* CuGe (P63/mmc): r²SCAN volume 15 Å³/atom
* Ge4Sn2SeTe5 (Cm): MACE-MPA-0 (machine-learned potential) (remark: doubtful) volume 29 Å³/atom
* SrHOI (Pnma, #62): MACE-MPA-0 (machine-learned potential) volume 24 Å³/atom
* C2N2H5Cl (Cmc21): HSE06+D3 volume 11 Å³/atom
* HfNb2WSi2 (Fmm2, #42): PET-OMAD-S (machine-learned potential) volume 16 Å³/atom
* MnPd2Pt2Zn3 (Pmmm): r²SCAN volume 14 Å³/atom
* SnGe4Se3Te2 (I4mm, #107): r²SCAN volume 26 Å³/atom
* Sr3CaAu2Zn6 (Pm, #6): r²SCAN volume 23 Å³/atom
* Ti2RhPtCuAgAl2 (I-4, #82): GGA-PBEsol volume 15 Å³/atom
* NiSi (nickel monosilicide) (C2/m, #12): r2SCAN+rVV10 volume 12 Å³/atom; vs measured: NiSi (Pnma): volume 12.15 Å³/atom (diffraction)
* La3CSb (Pm-3m, #221): r2SCAN+SOC volume 28 Å³/atom
* Mo2O3 (molybdenum sesquioxide) (R-3c, #167): r²SCAN volume 11 Å³/atom